Simulation summary

crystal & symmetry & case & functional & remark & result & expt. \\
\hline
Cu$_{7}$Cr & Fm-3m, No. 225 & - & r²SCAN+rVV10 & - & electronic DOS in a window of about ±0.2 eV centered on the Fermi energy 0.328 states/eV per atom; spin polarization ratio near the Fermi energy -25.47 %; largest on-site spin moment 3.536 μ_B & - \\
Sr$_{2}$Ca$_{2}$AsBiO & I4mm, No. 107 & - & DFT-HSE06 & - & density ρ 4.905 g/cm^3; mean NN distance 2.765 Å; lattice parameter a 4.719 Å; c lattice constant 16.88 Å; mean bond length between the As site and its 9 nearest neighbours 3.266 Å & - \\
Ta$_{5}$C$_{4}$N & R-3m, No. 166 & - & DFT-r2SCAN & - & volume per atom 11.0 A^3/atom & - \\
Pb$_{3}$Ca & Pm-3m, No. 221 & - & DFT-HSE06 & - & calculated E$_{gap}$ 0.00 eV & band gap 0 eV (L1_2, a metal, no gap) \\
ZnMo & I4/mmm, No. 139 & +1% biaxial strain in the (100) plane & DFT-PBEsol & - & volume per atom 14.7 A^3/atom & - \\
RaSb2O6 & P-31m & +3% biaxial strain in the (0001) plane & SCAN0 & - & calculated direct gap E$_{g}$,dir 4.977 eV & - \\
Hf$_{3}$SrBa$_{2}$O$_{9}$ & P4/mmm, No. 123 & - & SCAN & doubtful & reciprocal of the direction-averaged inverse hole effective mass 1.310 m_e & - \\
BaSrSn2F12 & R-3m & - & SevenNet-0 (machine-learned potential) & - & heat of formation -3.03 eV per atom & - \\
Mg5CdS2Se4 & P1 & - & DFT-PBEsol & - & heat of formation -1.16 eV per atom & - \\
CoTaZrSi$_{2}$ & I-4m2, No. 119 & - & rSCAN & doubtful: it includes the strain energy of another functional's geometry & heat of formation -0.47 eV per atom & - \\
Pd$_{3}$Pt$_{2}$Co & R32, No. 155 & - & DFT-HSE06 & - & calculated E$_{gap}$ 0.00 eV & - \\
GaFeMnV & P4$_{2}$22, No. 93 & - & DFT-PBEsol & - & volume per atom 11.5 A^3/atom & - \\
fcc cobalt metal & - & -3% uniaxial strain along [001], other dimensions held & DFT (LDA) & - & net magnetic moment μ 1.46 Bohr magnetons per atom & unstrained Co (fcc, Fm-3m): saturation moment per atom 1.7 μB (bulk phase value) \\
Zr2CoPtCu2Al2 & P-4m2 & - & MACE-MPA-0 (machine-learned potential) & doubtful: the cell is unstable against strain in DFT & bulk elastic modulus 154 GPa & - \\
Pt$_{9}$Co$_{2}$Mn & P4/mmm, No. 123 & - & DFT-HSE06 & - & volume per atom 14.8 A^3/atom & - \\
SnFe$_{3}$ & P6$_{3}$/mmc, No. 194 & +0.5% biaxial strain in the (10-10) plane & DFT-PBEsol & - & electronic DOS in a window of about ±0.2 eV centered on the Fermi energy 0.654 states/eV per atom; spin polarization ratio near the Fermi energy -7.58 %; largest on-site spin moment 2.253 μ_B; energy difference ΔE with respect to the unstrained lattice 0.537 meV per atom; average in-plane stress (tensile positive) 1.324 GPa & unstrained SnFe3 (P63/mmc): ordered moment 2.27 μB (single crystal, for Fe, 2 K, SQUID saturation magnetisation per Fe) \\